With WC, we obtain for VAgSi₂ (P4/mmm) (remark: doubtful) a mean Fermi velocity ⟨v_F⟩ of 3.355 10⁵ m/s.

With HSE06, we obtain for KYO₂ (P6₃/mmc) a theoretical bandgap energy of 5.75 eV.

Calculations on KHg₂BSe₂S₂ (Pmn2₁) with WC yield a theoretical bandgap energy of 0.00 eV.

With SevenNet-0 (machine-learned potential), we obtain for VB (Pnma) a minimum optical phonon frequency ω_min at the Γ point (imaginary modes negative) of 174.6 1/cm.

With r²SCAN, we obtain for TaW2MoAs4 (Amm2) (on the lattice of TaW2MoP4) a density of states within about 0.2 eV of the Fermi energy of 0.353 states/eV per atom.

When GeSe (Pnma) is measured, the volume is 22.57 Å³/atom (diffraction). Calculations on α-GeSe (Pnma) with LDA (remark: doubtful: it relaxed to a cell whose proportions differ from the given one's by over 8%) yield a V/N of 21.5 A^3/atom.

Calculations on Cs₄Pt₂S₂TeSe (Cm) with GW (G₀W₀@r2SCAN) yield a theoretical bandgap energy of 2.37 eV.

Calculations on Rb₂HfIBr₅ (I4mm) (+0.75% shear strain between [110] and [001]) with r²SCAN yield an average distance from each atom to its closest neighbor of 2.910 Å, a min. I–1NN distance of 2.873 Å and a maximum first-shell I–neighbour separation r_max of 2.873 Å.

With HSE06+D3(BJ), we obtain for Hf₂Ti₂SSe₇ (P3m1) (-1% biaxial strain in the (0001) plane) an E(ε) − E(0) of 2.265 meV per atom and an average in-plane stress (tensile positive) of -1.620 GPa.

With r²SCAN, we obtain for Rb₂InSbTe₄ (P2/m) a V/N of 36.9 A^3/atom.

With r²SCAN, we obtain for In4BSb5 (Imm2) (-0.5% biaxial strain in the (001) plane) a maximum first-shell In–neighbour separation r_max of 2.847 Å and a relative change in the (001) interplanar spacing of 0.474 %.

With HSEsol, we obtain for PtNi₂Al₃ (P4/mmm) (remark: without LO-TO splitting) an ω_max(Γ) of 352 1/cm.